First-principles data

[DD-RSH-CAM] delafossite CuScO2 (R-3m): calculated bandgap energy = 4.68 eV [measured: optical gap = 3.88 eV (3-layer polytype, powder, UV-vis absorption spectra)]
[HSE06+D3] TiSn3S2Se6 (Cm): calculated bandgap energy = 0.78 eV
[HSE06] ordered Ta0.75Nb0.25P(100) (Imm2), film thickness 4.9 Å: calculated bandgap energy = 0.00 eV
[HSE06] GdScO3 (P21/m), (001) surface, 12.0 Å film: calculated bandgap energy = 4.83 eV